MACE-MPA-0 (machine-learned potential) gives hexagonal gadolinium oxide a volume of 14 Å³/atom. When Gd2O3 (Ia-3) is measured, the volume is 15.70 Å³/atom (diffraction).
PBE+D3(BJ) predicts that ZnTlGaO4(11-20) surface (R3m) (8.5 Å slab) has a calculated band gap of 0.5 eV.
PBEsol+D3(BJ) gives the (11-20) surface of CsNaCl2 (R-3m) (11.1 Å film) an electron affinity of 1.5 eV.
revPBE+D3(BJ) gives a neutral O vacancy (site 2 of 3) in ordered Ge0.25Si0.75O2 (Cmmm) (24-atom supercell) a calculated widest gap near the Fermi level of 3.079 eV and a calculated gap between filled and empty levels of 3.079 eV.
DFT-PBEsol predicts that PtNiGe2(100) surface (Pmn21) (7.2 Å slab) has a work function of 4.8 eV.
DFT-PBE gives ordered Ta0.2Nb0.8N (I4/m) (remark: doubtful: it includes the strain energy of another functional's geometry) a formation energy of -1.0 eV/atom.
DFT-PBEsol gives Si substituting for P in a sheet of Fe2PCl (11.1% Si) a height between the outermost atoms of 3.223 Å, a mean distance from the doped site to its 4 nearest neighbours of 2.296 Å and a change in area per atom of 0.166 %.
r²SCAN+rVV10 gives Fe5Co2Pd3 (P4/mmm) a density of states within about 0.4 eV of the Fermi level of 0.567 states/eV per atom, a spin polarisation near the Fermi level of -57.56 % and a largest spin moment on one atom of 3.323 μB.
DFT-PBEsol gives Cu substituting for Fe in NaFeAs (P4/nmm) (12.5% Cu) (remark: doubtful) a mean distance from the doped site to its 4 nearest neighbours of 2.428 Å.
LAK gives NaCl-type strontium oxide(001) surface (15.6 Å slab) (remark: doubtful: it includes the strain energy of another functional's geometry) a surface energy of 0.6 J/m2.
optB88-vdW predicts that a substitutional In impurity at the Si site in LuRu2Si2 (I4/mmm) (1/10 substitution) (remark: doubtful: it includes the strain energy of another functional's geometry) has a substitution energy of 2.6 eV.
PET-OMat-S (machine-learned potential) gives a substitutional P impurity at the C site (site 1 of 2) in tantalum carbide (P63mc) (1/16 substitution) a substitution energy of 0.3 eV.
PET-MAD-S 1.6+D3(BJ) (machine-learned potential) predicts that a nanosheet of Bi2Te2Se (R-3m) (2 layers thick) has a cleavage energy of 0.3 J/m2.
DFT-PBEsol gives a neutral O vacancy (next to 1 Cu and 1 Sn) in Cu2Cd3Sn3O8 (C2) (32-atom supercell, referenced to the pure elements) a formation energy of 3.0 eV.
DFT (LDA) gives PdNiGe2(110) surface (Pmm2) (4.8 Å slab) (remark: doubtful: it includes the strain energy of another functional's geometry) a surface energy of 1.0 J/m2.
DFT (LDA) gives ordered Ga0.8Al0.2As (Cm) a shortest distance between two atoms of 2.435 Å.